DFT results

Calculations on Ca4Ag3Bi (space group R-3m) with PET-OMat-S (machine-learned potential) yield a volume of 27.3 Å³/atom.
With PBEsol, we obtain for orthorhombic Ti<sub>3</sub>Co<sub>8</sub>Al (space group Pmmm) a volume of 11.3 Å³/atom.
Calculations on orthorhombic SrScAgSeTe<sub>2</sub> (space group Cmcm) with r2SCAN+D3(BJ)-ATM yield a volume of 27.0 Å³/atom.
With r2SCAN, we obtain for FeCoZn (space group I4mm) a volume of 12.1 Å³/atom.
Calculations on tetragonal Mn<sub>2</sub>Co<sub>4</sub>SiGe (space group P4/mmm) with MACE-MPA-0 (machine-learned potential) yield a volume of 11.4 Å³/atom.
Calculations on Si3Ge4 (space group C2/m) with MACE-MPA-0 (machine-learned potential) yield a volume of 21.9 Å³/atom.
Calculations on tetragonal zinc diarsenide (space group P4<sub>3</sub>2<sub>1</sub>2) with r2SCAN+D3(BJ)-ATM yield a volume of 23.0 Å³/atom. Experimentally, ZnAs2 (P21/c) has a volume of 23.29 Å³/atom (diffraction).
With MACE-MPA-0 (machine-learned potential), we obtain for TaVNi6 (space group Pmm2) a volume of 11.8 Å³/atom.
With PET-MAD-S 1.6 (machine-learned potential), we obtain for orthorhombic AgZn<sub>4</sub> (space group Immm) a volume of 14.9 Å³/atom.
With MACE-MPA-0 (machine-learned potential), we obtain for orthorhombic Sc<sub>5</sub>Sb<sub>2</sub>As<sub>2</sub>S (space group Imm2) a volume of 22.1 Å³/atom.
With r2SCAN, we obtain for monoclinic Cu<sub>3</sub>Sc<sub>2</sub>InO<sub>6</sub> (space group C2/m) a volume of 13.1 Å³/atom.
With r2SCAN, we obtain for MAB phase Mo2AlB2 (space group Cmmm) a volume of 11.1 Å³/atom.